Computed values

Formula & Symmetry & System & Functional & Calculated energy band gap [eV] & experiment \\
\hline
Ba3 O9 Sn1 Ti1 Zr1 & Amm2, No. 38 & - & DFT-PBE & 2.59 & - \\
HfTiO4 (hafnium titanate) & P2/c, No. 13 & (001) slab, 7.6 Å film & HSEsol & 3.81 & HfTiO4 (orthorhombic, Pbcn): optical gap 3.42 eV (film, annealed, indirect allowed transition, XPS Hf:Ti 0.38:0.62, optical absorption) \\
Co1 Ni1 Si4 (11-20) surface & R-3m, No. 166 & 3.8 Å film & DFT-PBE & 0.00 & - \\
Li2 Nb1 O6 Ta1 & R-3, No. 148 & - & HSE06@PBE & 4.74 & - \\
zinc-blende SiGe (110) surface & - & 9.8 Å film, hydrogen-capped & PBE0@PBE & 2.32 & Si0.5Ge0.5 (alloy, amorphous): optical gap 1.43 eV (film, hydrogenated a-Si,Ge:H, about 50 at.% Ge, magnetron sputtered, Tauc plot) \\
Ge2 S1 Se1 & P21/m, No. 11 & two-dimensional (2D) nanosheet, 2 layers & HSE06@PBE & 1.60 & bulk Ge2 S1 Se1 (alloy, Pnma): band gap 1.38 eV (polarised absorption and photoreflectance) \\
Ge1 O4 Sn1 & - & film with its surfaces parallel to the (001) planes, about 8 Å thick ({101} on the underlying tetragonal axes), with Se for the outermost O & WC & 0.00 & - \\
C54 TiSi2 & Fddd & (100) surface, 9.5 Å film & DFT-PBEsol & 0.00 & bulk TiSi2 (face-centred orthorhombic, Fddd): band gap 0 eV (a metal, no gap) \\
Al2 Si2 Sr1 & - & film with its surfaces parallel to the (11-20) planes, about 8 Å thick (on the ordered crystal's own axes), with Y for the outermost Sr & DFT-PBE & 0.00 & - \\
LaAlNb2O8 & Cm & - & vdW-DF-C09 & 2.75 & - \\
Cd1 Li3 (110) surface & Fm-3m, No. 225 & 7.0 Å film & PBE+D3 & 0.00 & - \\
Ca3MgF8 & Pm-3m & - & DFT-PBE & 6.38 & - \\